Simulation summary

[PBEsol] Eu1 Ge4 Ir4 Sr1 (Cmmm, no. 65): near-Fermi-level density of states (DOS, window half-width ≈ 0.4 eV) = 0.866 states/eV per atom, spin polarization near the Fermi level = 65.16 %, shear modulus (VRH average) = 77.27 GPa, Young's modulus (Voigt–Reuss–Hill average) = 192.0 GPa, ω_max(Γ) of the simulation cell = 262.7 cm^-1, highest spin moment of any atom = 6.727 μ_B
[r2SCAN] Ag2 Pd1 Y3 (P4/mmm, no. 123): near-Fermi-level density of states (DOS, window half-width ≈ 0.4 eV) = 0.669 states/eV per atom
[SCAN+rVV10] Al1 B6 N4 P3 (R3m, no. 160), -1.5% equibiaxial strain in (0001): near-Fermi-level density of states (DOS, window half-width ≈ 0.4 eV) = 0.039 states/eV per atom
[r²SCAN+D3(BJ)-ATM] Ga5 In1 Si2 Sr4 (Imm2, no. 44), lattice fixed to that of Ba4InGa5Si2: near-Fermi-level density of states (DOS, window half-width ≈ 0.4 eV) = 0.345 states/eV per atom
[PBEsol] NiSn3Pb (C2221): near-Fermi-level density of states (DOS, window half-width ≈ 0.4 eV) = 0.500 states/eV per atom, ω_max(Γ) of the simulation cell = 191.0 cm^-1
[vdW-DF-cx] Ge1 Si1 Ti2 Zr2 (Imma, no. 74): near-Fermi-level density of states (DOS, window half-width ≈ 0.4 eV) = 0.847 states/eV per atom
[r2SCAN] Al1 In5 N3 P3 (P3m1, no. 156), strained +1.8% in shear between [0001] and [1-100]: near-Fermi-level density of states (DOS, window half-width ≈ 0.4 eV) = 0.053 states/eV per atom, strain energy E_s = 0.641 meV per atom, shear stress = 0.587 GPa
[LDA+U] Cs2NbF4 (I4/mmm): near-Fermi-level density of states (DOS, window half-width ≈ 0.4 eV) = 0.772 states/eV per atom
[r2SCAN] nickel monoxide (P42/mmc, no. 131): near-Fermi-level density of states (DOS, window half-width ≈ 0.4 eV) = 0.378 states/eV per atom, shear modulus (VRH average) = 60.26 GPa, Young's modulus (Voigt–Reuss–Hill average) = 165.3 GPa, elastic constant C11 = 326.4 GPa, elastic constant C12 = 95.06 GPa, elastic constant C13 = 169.7 GPa; vs lab value: NiO (Fm-3m): shear modulus = 90.77 GPa (single crystal, 298 K), Young's modulus = 220 GPa (298 K, fully dense)
[PBEsol] Pt1 Ta2 (P4/nmm, no. 129): near-Fermi-level density of states (DOS, window half-width ≈ 0.4 eV) = 0.782 states/eV per atom, ω_max(Γ) of the simulation cell = 185.2 cm^-1
[HISS] Bi1 O12 Y6 (R-3, no. 148), uniaxial strain ∥ [0001]: -1.6%: near-Fermi-level density of states (DOS, window half-width ≈ 0.4 eV) = 0.434 states/eV per atom, strain energy E_s = 2.582 meV per atom, longitudinal stress in uniaxial tension (+) or compression (−) = -3.819 GPa
[r2SCAN] Hf3 Sn8 Ti1 (P422, no. 89): near-Fermi-level density of states (DOS, window half-width ≈ 0.4 eV) = 0.490 states/eV per atom, ω_max(Γ) of the simulation cell = 236.4 cm^-1
[AM05] Al8 Hf1 Sc3 (P3m1, no. 156): near-Fermi-level density of states (DOS, window half-width ≈ 0.4 eV) = 0.542 states/eV per atom
[HSE06] Co1 Cu1 In1 Ni1 (Pmmm, no. 47): near-Fermi-level density of states (DOS, window half-width ≈ 0.4 eV) = 0.325 states/eV per atom, spin polarization near the Fermi level = -0.73 %, ω_max(Γ) of the simulation cell = 239.8 cm^-1, highest spin moment of any atom = 2.005 μ_B
[rVV10] Ti1 Zn10 Zr1 (C2/m, no. 12): near-Fermi-level density of states (DOS, window half-width ≈ 0.4 eV) = 0.427 states/eV per atom
[PBEsol] Sc1 Zr4 (I4/m, no. 87): near-Fermi-level density of states (DOS, window half-width ≈ 0.4 eV) = 1.394 states/eV per atom, shear modulus (VRH average) = 33.95 GPa, Young's modulus (Voigt–Reuss–Hill average) = 90.17 GPa, elastic constant C11 = 125.8 GPa, elastic constant C12 = 60.82 GPa, elastic constant C13 = 75.44 GPa
[MS-B86bl] Ag4 As4 Au3 Cu1 (I-42m, no. 121): near-Fermi-level density of states (DOS, window half-width ≈ 0.4 eV) = 0.350 states/eV per atom
[PBEsol] AuAg4In (P2/m): near-Fermi-level density of states (DOS, window half-width ≈ 0.4 eV) = 0.306 states/eV per atom
[HISS] C6 Si5 W1 (P3m1, no. 156): near-Fermi-level density of states (DOS, window half-width ≈ 0.4 eV) = 0.116 states/eV per atom, shear modulus (VRH average) = 183.0 GPa, Young's modulus (Voigt–Reuss–Hill average) = 441.6 GPa, elastic constant C11 = 537.7 GPa, elastic constant C12 = 134.4 GPa, elastic constant C13 = 81.71 GPa
[OFR2] CuAgBr2Cl2 (C2) (remark: not the ground state): near-Fermi-level density of states (DOS, window half-width ≈ 0.4 eV) = 0.671 states/eV per atom, highest spin moment of any atom = 0.003 μ_B
[r²SCAN+SOC] Al1 S4 W1 (Cmmm, no. 65): near-Fermi-level density of states (DOS, window half-width ≈ 0.4 eV) = 0.507 states/eV per atom
[PBEsol] Ti3RuCd2 (P4/mmm): near-Fermi-level density of states (DOS, window half-width ≈ 0.4 eV) = 0.930 states/eV per atom, spin polarization near the Fermi level = -5.01 %, ω_max(Γ) of the simulation cell = 293.4 cm^-1, highest spin moment of any atom = 0.542 μ_B
[rev-vdW-DF2] Nb1 Se5 V1 (C2, no. 5): near-Fermi-level density of states (DOS, window half-width ≈ 0.4 eV) = 0.624 states/eV per atom
[HSE06] Au1 Ga1 La1 Zn2 (F222, no. 22): near-Fermi-level density of states (DOS, window half-width ≈ 0.4 eV) = 0.524 states/eV per atom
[HSE06] Mg2HfZr3In6 (I4mm): near-Fermi-level density of states (DOS, window half-width ≈ 0.4 eV) = 0.415 states/eV per atom
[HSE06] Al4 Co1 Mn1 (P4/mmm, no. 123): near-Fermi-level density of states (DOS, window half-width ≈ 0.4 eV) = 0.123 states/eV per atom, spin polarization near the Fermi level = -30.70 %, highest spin moment of any atom = 1.223 μ_B
[rev-vdW-DF2] Co1 Hf1 Pt2 (P4/mmm, no. 123): near-Fermi-level density of states (DOS, window half-width ≈ 0.4 eV) = 0.613 states/eV per atom, spin polarization near the Fermi level = -54.49 %, highest spin moment of any atom = 0.855 μ_B
[r²SCAN+SOC] As2 Bi6 La3 Sb1 (C2/m, no. 12), -1% equibiaxial strain in (010): near-Fermi-level density of states (DOS, window half-width ≈ 0.4 eV) = 0.576 states/eV per atom
[BLYP] C6 Mo1 Nb1 Si4 (P3m1, no. 156): near-Fermi-level density of states (DOS, window half-width ≈ 0.4 eV) = 0.359 states/eV per atom, highest spin moment of any atom = 0.000 μ_B
[optB88-vdW] Al1 Co2 Ge5 Ni4 (I4/mmm, no. 139): near-Fermi-level density of states (DOS, window half-width ≈ 0.4 eV) = 0.552 states/eV per atom, spin polarization near the Fermi level = -15.55 %, highest spin moment of any atom = 0.469 μ_B
[rev-vdW-DF2] Hf3 Sc1 Zr1 (Cm, no. 8): near-Fermi-level density of states (DOS, window half-width ≈ 0.4 eV) = 1.384 states/eV per atom, mixing energy relative to ScZr4 and ScHf4 in the I4/m structure = -14.24 meV per atom
[HSE06] Hf1 P6 Sc3 Ta2 (C2/m, no. 12): near-Fermi-level density of states (DOS, window half-width ≈ 0.4 eV) = 0.280 states/eV per atom